First-principles data

formula & space group & system & experimental value & theory & volume [Å3/atom] \\
\hline
In2GaAlSb2AsP & Cm, No. 8 & - & - & r²SCAN & 28 \\
VTiSn2C4 & P3m1, No. 156 & - & - & PBEsol & 14 \\
Zr2N2Se & P63/mmc & - & - & HISS & 15 \\
ordered PtSi0.75Ge0.25 & Pm, No. 6 & - & - & MS-B86bl & 15 \\
Cs3SO4F & P-43m, No. 215 & - & - & PBEsol+D4 & 22 \\
Ti3FeRh2 & P4/mmm & - & - & HSEsol & 14 \\
AgNi2Ga & P4/mmm, No. 123 & - & - & HSE06 & 13 \\
MgCdZn2S4 & R3m, No. 160 & - & - & r²SCAN & 22 \\
Ti2CAs & P63/mmc, No. 194 & - & - & MS-PBEl & 13 \\
RaMg2S2O & Immm, No. 71 & - & - & r²SCAN & 21 \\
wurtzite aluminum nitride & - & - & volume 10.43 Å³/atom (diffraction) & MEAM (force field) & 10 \\
ordered Zr0.5Ti0.5O2 & I41md, No. 109 & - & - & r²SCAN & 12 \\
Mg2CdZnSe4 & Cm, No. 8 & -0.8% biaxial strain parallel to (001) & - & r²SCAN & 26 \\
Al2SiGeTe6 & Cm & - & - & rVV10 & 30 \\
Pb5SnS2Te4 & Pm & -2.4% biaxial strain in the (100) plane & - & PBEsol & 30 \\
Al2BP2As & I-4m2, No. 119 & -1.6% biaxial strain parallel to (001) & - & LDA & 17 \\
ordered Ti0.8Zr0.2 & I4/m, No. 87 & - & - & PBEsol & 18 \\
Hg2TiSe2S2 & Fmm2 & - & - & HSE06 & 28 \\
HfTi2C3 & P3m1, No. 156 & - & - & r²SCAN & 13 \\
TiV4AlC2 & P-6m2, No. 187 & - & - & PBEsol & 12 \\
B3N2P & I-4m2, No. 119 & ε_[110] = -0.8%, uniaxial & - & PBEsol & 8 \\
MgAl3O & Pm-3m, No. 221 & - & - & TM & 16 \\
SC16 GaAs & Pa-3 & +2.25% biaxial strain in the (111) plane & unstrained GaAs (F-43m): volume 22.59 Å³/atom (diffraction) & CHGNet 0.3.0+D3(BJ) (machine-learned potential) & 21 \\
SrLaAgSe3 & C2/m, No. 12 & - & - & PBEsol & 27 \\